HSE06 gives ScCrN2 (No. 166) a calculated band gap of 2.47 eV.

r²SCAN predicts that DyAuAl (Pnma) has a volume of 20.6 Å³/atom.

r2SCAN, harmonic gives ZnSe a lowest optical phonon at Γ (negative if imaginary) by r2SCAN of 204 cm⁻¹, a highest phonon at Γ without the LO shift by r2SCAN of 204 cm⁻¹, a lowest phonon among the waves that double the cell (negative if imaginary) by r2SCAN of 55 cm⁻¹, a most imaginary phonon (negative, or 0 if there is none) by r2SCAN of 0 cm⁻¹, a top of the phonon spectrum by r2SCAN of 248 cm⁻¹ and a mean phonon frequency by r2SCAN of 154 cm⁻¹. In the lab, it shows a highest zone-centre phonon of 205 cm⁻¹ (zinc blende, powder, 300 K, Raman scattering).

r2SCAN+U gives ordered FeGa0.75Al0.25O3 (No. 6) a density of 5.09 g/cm³.

r²SCAN gives RbSc(CO3)2 (R-3) an energy of formation of -2.27 eV/atom.

r2SCAN+rVV10 predicts that LiPbO(OH) (No. 7) has a net moment of 0.00 μB/atom.

r²SCAN predicts that Eu2Ti2O7 (No. 12) has a volume of 15.4 Å³/atom. Experiment gives Eu2Ti2O7 (Fd-3m) a volume of 12.08 Å³/atom (293 K, diffraction).

r2SCAN+U gives Be2AuCrO4 (R-3m) an energy of formation of -2.25 eV/atom.